Simulation summary

SnVSe₄, two-dimensional crystal
functional: DFT-PBEsol
lattice constant a: 3.476 Å
lattice constant b: 6.578 Å
mean distance to the nearest neighbour: 2.522 Å
height between the outermost atoms: 3.120 Å

CuPt-ordered In₂PAs (No. 160)
functional: DFT-PBEsol
lattice constant a: 4.222 Å
lattice constant c: 20.70 Å
density: 5.231 g/cm³
mean distance to the nearest neighbour: 2.566 Å
shortest distance from In to its first shell of neighbours: 2.544 Å
longest distance from In to its first shell of neighbours: 2.628 Å

monoclinic TiZr₂GeO₈ (No. 8), -1.2% biaxial strain in the (010) plane
functional: DFT (r2SCAN)
lattice constant a: 11.61 Å
lattice constant b: 3.914 Å
lattice constant c: 7.307 Å
density: 4.615 g/cm³
mean distance to the nearest neighbour: 1.878 Å
shortest distance from Zr to its first shell of neighbours: 1.951 Å

kotoite-type Mg₃B₂O₆
functional: DFT-PBEsol
lattice constant a: 4.503 Å
lattice constant b: 5.378 Å
lattice constant c: 8.426 Å
density: 3.101 g/cm³
mean distance to the nearest neighbour: 1.571 Å
shortest distance from Mg to its first shell of neighbours: 2.044 Å
experimental value: a = 4.497, b = 5.398, c = 8.416 Å (diffraction, on the paper's own axes), density 3.11 g/cm³ (kotoite)